Computed values

BiSb3Te6 in Cm, no. 8, +2.4% biaxial strain in the (100) plane | PBE+D3(BJ) | volume per atom: 32.7 Å^3/atom
NaOH (sodium hydroxide) in Pbcm, no. 57, -0.75% biaxial strain in the (010) plane | GGA-PBEsol | distance from H to its farthest first-shell neighbor: 0.988 Å
Pt-Au compound PtAu in R-3m, no. 166 | LAK | calculated band gap Eg: 0.00 eV; vs experiment: Au0.5Pt0.5 (alloy): band gap = 0 eV (metallic, no gap)
ordered Cd0.5Zn0.5Se in P3m1, no. 156 | r2SCAN+rVV10 | calculated band gap Eg: 1.19 eV; vs experiment: Cd0.5Zn0.5Se (alloy, F-43m): band gap = 2.1 eV (experimental value quoted from Adachi's 2009 compilation)
gold yttrium oxide AuYO2 in P4mm, no. 99 | DFT-LDA | volume per atom: 12.8 Å^3/atom
AgGeN in P63mc, no. 186 | SCAN | calculated band gap Eg: 0.00 eV
SiSe2 (silicon diselenide) in I-42d, no. 122 | GGA-PBE | second-order elastic constant C33: 35.44 GPa | second-order elastic constant C44: 22.02 GPa | Poisson's ratio (Hill): 0.203 | longitudinal sound speed in the polycrystalline material: 3.199 km s⁻¹ | S-wave velocity of the polycrystalline material: 1.954 km s⁻¹ | Debye temperature from elastic constants: 212.8 K
ordered Hf0.5Zr1.5RuN3 in P-3m1, no. 164 | r2SCAN meta-GGA (remark: doubtful: it includes the strain energy of another functional's geometry) | formation energy: -0.93 eV atom⁻¹
pyrite iron(II) disulfide in Pa-3, no. 205 | GGA-PBEsol | ρ: 5.234 g cm⁻³ | average nearest-neighbor distance ⟨dNN⟩: 2.198 Å | cell parameter a: 5.340 Å | mean Fe-site bond distance (CN = 6): 2.226 Å; vs experiment: density = 5 g/cm³ (298 K), a = 5.405 Å (pyrite)
tin cadmium sulfide SnCdS2 in P4mm, no. 99, on the lattice of SnZnS2 | DFT-LDA | Fermi velocity averaged over the Fermi surface: 3.621 10⁵ m/s
ordered PbZr0.5Ti0.5O3 in I4mm, no. 107 | HSE06 hybrid DFT | calculated band gap Eg: 3.41 eV
ordered Ge0.5Si0.5O2 in Pmn21, no. 31 | MACE-MPA-0 (machine-learned potential) | formation energy: -2.26 eV atom⁻¹
Fe-Co-Pd compound Fe2CoPd5 in P4/mmm, no. 123, +0.75% biaxial strain in the (100) plane | BLYP | magnetization M: 1.20 Bohr magnetons per atom
ordered Ti1.5Zr0.5NbN3 in P3m1, no. 156, at 12 GPa | r2SCAN meta-GGA | calculated band gap Eg: 0.00 eV
potassium scandium hafnium oxide KScHf2O6 in Amm2, no. 38 | r2SCAN meta-GGA | calculated smallest direct gap: 4.103 eV
Mn-Fe-Pt-Ni compound MnFePtNi in Pmmm, no. 47, -2.4% biaxial strain in the (001) plane | DFT-LDA | cell parameter a: 3.499 Å | lattice parameter b: 3.508 Å | unit-cell parameter c: 3.738 Å | ρ: 13.19 g cm⁻³ | average nearest-neighbor distance ⟨dNN⟩: 2.477 Å | smallest first-neighbour distance of platinum: 2.477 Å